Simulation summary

We ran LAK on tetragonal Sr₂ScNbO₆ (space group I4/m) (remark: doubtful) and found that its hole mass (harmonic mean over directions) is 2.111 m_e. We ran PBE+D3(BJ) on monoclinic Ge₃SiO₈ (space group C2/m) and found that its hole mass (harmonic mean over directions) is 1.279 m_e. We ran DFT (r2SCAN) on pyrochlore Sc2Si2O7 (space group Fd-3m) (at 6 GPa) and found that its hole mass (harmonic mean over directions) is 1.395 m_e. When MgPbO2 (space group P4mm) is calculated with DFT (LDA), the hole mass (harmonic mean over directions) is 1.463 m_e. We ran DFT-PBE on tetragonal BaPbZr₂O₆ (space group P4/mmm) (+1% biaxial strain in the (001) plane) (remark: doubtful) and found that its hole mass (harmonic mean over directions) is 1.591 m_e. When beta-CuAlO₂ (+3% biaxial strain in the (010) plane, other dimensions held) is calculated with WC (remark: doubtful), the hole mass (harmonic mean over directions) is 6.088 m_e. Measurements on unstrained CuAlO2 (delafossite 3R, R-3m) find a hole mass of 0.9 m_e (single crystal, in the basal plane, 300 K, ARPES). When WSSe (space group P-3m1) (-2% biaxial strain in the (0001) plane) is calculated with PBE+D3(BJ) (remark: doubtful: the gap is so narrow that the bands may be inverted), the hole mass (harmonic mean over directions) is 1.219 m_e. We ran DFT-PBEsol on T1-phase NaNbO₃ (space group Cmcm) (-4.5% biaxial strain in the (001) plane, other dimensions held) and found that its hole mass (harmonic mean over directions) is 1.824 m_e, its energy relative to the unstrained cell is 52.83 meV/atom and its mean in-plane stress, positive in tension is -17.42 GPa. When a two-dimensional structure of Sb₂S₃ is calculated with DFT (LDA), the hole mass (harmonic mean over directions) is 1.853 m_e. When K6MgTe4 (space group P63mc) is calculated with DFT-PBE, the hole mass (harmonic mean over directions) is 0.853 m_e. When orthorhombic HfGeSi₂O₈ (space group Imm2) (+2% biaxial strain in the (001) plane, other dimensions held) is calculated with DFT-PBEsol, the hole mass (harmonic mean over directions) is 1.656 m_e, the energy relative to the unstrained cell is 10.60 meV/atom and the mean in-plane stress, positive in tension is 8.754 GPa. We ran DFT (r2SCAN) on Sr2GaNbN4 (space group P4mm) and found that its hole mass (harmonic mean over directions) is 0.729 m_e. When orthorhombic Cs₂S₃ (space group Cmc2₁) (+1.8% shear strain between [010] and [001]) is calculated with DFT (r2SCAN), the hole mass (harmonic mean over directions) is 3.723 m_e, the energy relative to the unstrained cell is 0.220 meV/atom and the shear stress is 0.113 GPa. We ran PBE+D3 on orthorhombic SnGe₃O₈ (space group Cmmm) (+2.4% uniaxial strain along [010], other dimensions held) and found that its hole mass (harmonic mean over directions) is 1.441 m_e. When tetragonal LiZnPO₄ (space group I4̄) (-2% uniaxial strain along [001]) is calculated with DFT-PBE, the hole mass (harmonic mean over directions) is 2.829 m_e. When monoclinic HfZrCl₈ (space group P2) is calculated with PBE+D3(BJ) (remark: doubtful), the hole mass (harmonic mean over directions) is 2.027 m_e.